Within PBEsol, trigonal SrMgAu2Ga2 (10-10) [P-3m1, No. 164] (15.4 Å thick film) is found to have a density of states within about 0.2 eV of the Fermi energy of 0.467 states/eV per atom.
Within r2SCAN, a neutral palladium-site vacancy (next to 6 Ag, 2 Mg and 4 Pd) in monoclinic MgPd6Ag5 [C2/m, No. 12] (supercell of 36 atoms) is found to have an average outward displacement of the defect's nearest neighbors of -0.026 Å and a largest host-atom relaxation distance of 0.052 Å.
Calcium substituting for titanium (site 5 of 6) in triclinic Ti5O9 [P-1, No. 2] (substituted fraction x = 1/10) was studied in r2SCAN, where its a equals 5.638 Å, its b equals 7.113 Å, its c-axis length equals 8.610 Å, its mean dopant-site bond length (CN = 6) equals 2.248 Å and its relative variation of the volume per atom equals 3.526 %.
Within PBEsol, orthorhombic Cd3HgSeS3 [Amm2, No. 38] is found to have an isotropic aggregate V_S of 1.691 km/s and a Θ_D (elastic) of 192.0 K.
Within PBEsol, a neutral antimony-site vacancy in tetragonal La2YSb2 [P4/mbm, No. 127] (30-atom supercell, elemental reference states) is found to have an E_f of 3.70 eV.
Experimentally, undoped MgCu2SiS4 (orthorhombic, Pmn21) has a band gap of 3.2 eV. Within HISS, scandium substituting for copper in wurtz-stannite MgCu2SiS4 (substituted fraction x = 1/8) (remark: doubtful: this method may have relaxed the cell to another structure than the given one) is found to have a calculated maximum gap around the Fermi energy of 1.977 eV and a calculated HOMO-LUMO gap of 0.873 eV.
In the lab, bulk SrTe (Fm-3m) shows a smallest direct gap of 3.6 eV (optical spectroscopy). The (10-10) surface of SrTe [P63/mmc] (15.9 Å film) was studied in HISS+SOC, where its calculated smallest valence-to-conduction band gap at the same k-point equals 2.647 eV.
orthorhombic NaTlO [Pmmn, No. 59] was studied in AM05, where its calculated maximum gap around the Fermi energy equals 0.831 eV and its calculated HOMO-LUMO gap equals 0.831 eV.
Titanium substituting for niobium in monoclinic NbVSb4 [Cm, No. 8] (substituted fraction x = 1/6) was studied in PBEsol, where its energy of substitution equals -0.28 eV.
Within HSE06, a neutral selenium-site vacancy (site 1 of 2) in a sheet of Mo2SSe2Te (36-atom supercell, elemental reference states) (remark: doubtful: it includes the strain energy of another functional's geometry) is found to have an E_f of 3.12 eV.
Within HSE06, a neutral C vacancy in Zr2AuC [P63/mmc] (32-atom cell) is found to have a density of states within about 0.4 eV of the Fermi energy of 0.573 states/eV per atom.
Within LDA, Si substituting for Ga (site 3 of 4) in In3Ga4P5As2 [R3m] (1 in 12) (remark: doubtful) is found to have a net μ_spin per cell of 0.000 μB and a largest atomic spin magnetic moment of 0.000 μB.
Within PBEsol, rhombohedral CaSc4NiO8 [R3m, No. 160] is found to have a calculated maximum gap around the Fermi energy of 1.287 eV and a calculated HOMO-LUMO gap of 1.287 eV.
orthorhombic LaYIrGa (010) [Amm2, No. 38] (10.4 Å thick film) was studied in HSE06, where its calculated bandgap energy equals 0.00 eV.
NaLiCO3 [P63/mmc] was studied in BLYP, where its m_e* equals 0.76 mₑ.
orthorhombic Mg2Zn3Ga4 [Fmmm, No. 69] was studied in r2SCAN, where its density of states within about 0.4 eV of the Fermi energy equals 0.319 states/eV per atom.